Simulation summary

Task: estimate the DFT-r2SCAN result for ordered GaSb0.5As0.5 (#31) (remark: doubtful: a label or description may not fit the structure that was computed).
Answer: energy relative to the Cmmm ordering 18.75 meV/atom

Task: estimate the DFT (LDA) result for Mg4Rh2CoAu (R-3m).
Answer: electronic density of states near the Fermi level (within about 0.2 eV) 0.812 states/eV per atom, spin polarization near EF -67.75 % and largest atomic spin magnetic moment 0.633 μB

Q: What does HSEsol give for Ni3Pd3Ga2 (Pmmm) (remark: doubtful)?
A: The atomic volume is 12.9 Å^3/atom.

Task: estimate the DFT-HSE06 result for BaVMnP2 (I-4m2) (-2.25% biaxial strain in the (001) plane, other dimensions held) (remark: doubtful).
Answer: computed E_gap 0.00 eV

Task: estimate the MACE-MPA-0+D3(BJ) (machine-learned potential) result for Bi4As2Se3 (P-3m1) (+1.5% uniaxial strain along [1-100]).
Answer: strain-induced change in total energy 0.742 meV/atom and uniaxial normal stress (compression negative) 0.592 GPa

Task: estimate the DFT (LDA) result for ordered PbSn2ZnSe0.5S3.5 (#1).
Answer: computed direct band gap 0.956 eV

Q: What does BEEF-vdW give for BiIn5Ag2Ni2 (#156) (+1.5% (0001) biaxial strain) (remark: doubtful)?
A: The electronic density of states near the Fermi level (within about 0.2 eV) is 0.482 states/eV per atom.

Task: estimate the PET-OMat-S (machine-learned potential) result for CuK5P2 (#166).
Answer: formation energy -0.28 eV/atom

Task: estimate the PET-OMat-S (machine-learned potential) result for LuAgS2 (I41md).
Answer: atomic volume 21.3 Å^3/atom

Task: estimate the DFT-PBEsol result for TiCo4Pt (F-43m) (-1% biaxial strain in the (111) plane).
Answer: atomic volume 11.8 Å^3/atom

Task: estimate the DFT-r2SCAN result for AlIrTiCa (#111).
Answer: theoretical density 7.496 g/cc, mean nearest-neighbour distance 2.763 Å, lattice constant a 6.515 Å and unit-cell parameter c 6.412 Å

Q: What does HSE06+D3 give for C2H6Cd (P21/c)?
A: The lattice constant a is 7.300 Å, the cell parameter along the b axis is 7.569 Å, the unit-cell parameter c is 8.077 Å, the theoretical density is 2.423 g/cc, the mean nearest-neighbour distance is 1.208 Å and the interaxial angle β in the conventional cell is 118.9 degrees.

Q: What does PBE+U give for MnCu2O2F (#2)?
A: The net magnetization is 0.67 μB/atom.

Task: estimate the PET-OMat-S (machine-learned potential) result for NiAs-type MgSe.
Answer: bulk elastic modulus 60 GPa
In experiments on MgSe (Fm-3m), the bulk modulus is 62.8 GPa (powder, energy-dispersive X-ray diffraction under pressure).

Q: What does DFT-PBEsol give for ordered ScP0.8Sb0.2 (#166)?
A: The electronic density of states near the Fermi level (within about 0.2 eV) is 0.212 states/eV per atom.

Q: What does vdW-DF-C09 give for Ga2ZnAu9 (#123) (remark: doubtful: it includes the strain energy of another functional's geometry)?
A: The formation energy is -0.08 eV/atom.

Task: estimate the PET-MAD-S 1.6 (machine-learned potential) result for rock-salt VC (#225).
Answer: formation energy -0.58 eV/atom
Measurements on it find a formation enthalpy of -101 kJ/mol (298 K).

Q: What does vdW-DF2 give for C8H7BrO2Ru (#2) (under an applied pressure of 4 GPa)?
A: The atomic volume is 10.4 Å^3/atom.
In experiments on C8H7BrO2Ru (P-1) at ambient pressure, the volume is 12.71 Å³/atom (298 K, diffraction).

Task: estimate the DFT-PBEsol result for CoRh2Ru2 (#160).
Answer: electronic density of states near the Fermi level (within about 0.2 eV) 1.246 states/eV per atom, spin polarization near EF -7.23 % and largest atomic spin magnetic moment 1.522 μB

Task: estimate the HSE06+D3 result for chlorothiazide form I (C7H6ClN3O4S2) (+0.5% (001) biaxial strain).
Answer: computed direct band gap 4.628 eV

Task: estimate the DFT-HSE06 result for Cd6Co (R-3).
Answer: net magnetization 0.29 μB/atom

Q: What does rev-vdW-DF2 give for O (#136) (under an applied pressure of 4 GPa)?
A: The atomic volume is 13.1 Å^3/atom.

Q: What does rev-vdW-DF2 give for Ga2Se2S (#160)?
A: The isotropic Poisson ratio (VRH) is 0.290.

Task: estimate the GFN1-xTB (tight binding) result for ordered GaP0.875Sb0.125 (#121).
Answer: atomic volume 23.2 Å^3/atom

Task: estimate the r2SCAN+rVV10 result for SnCsI2Br perovskite (#123).
Answer: me* 0.09 m_0

Task: estimate the DFT-r2SCAN result for 3R-AgScO2.
Answer: elastic modulus C33 354.9 GPa, elastic modulus C44 11.29 GPa and isotropic Poisson ratio (VRH) 0.367

Q: What does optPBE-vdW give for PtNiCuAl (Pmmm) (remark: without LO-TO splitting)?
A: The top zone-centre optical mode is 277 cm⁻¹.

Task: estimate the rVV10 result for Pt2S3Te (P3m1).
Answer: bulk elastic modulus 52 GPa

Task: estimate the DFT-PBEsol result for VWSi4C6 (#156).
Answer: electronic density of states near the Fermi level (within about 0.4 eV) 0.344 states/eV per atom

Task: estimate the HSE06+D3(BJ) result for C10H6F6N2O2 (#2) (under an applied pressure of 2 GPa).
Answer: me* 1.91 m_0

Task: estimate the DFT-r2SCAN result for AlHg2CuTe4 (#31).
Answer: lattice constant a 8.826 Å, cell parameter along the b axis 7.714 Å, unit-cell parameter c 7.328 Å, theoretical density 6.670 g/cc, mean nearest-neighbour distance 2.657 Å and minimum first-shell coordination distance d_min of Al 2.633 Å

Task: estimate the DFT-HSE06 result for ScNaO2 (#166).
Answer: atomic volume 14.1 Å^3/atom
In the lab, ScNaO2 (R-3m) shows a volume of 11.77 Å³/atom (diffraction).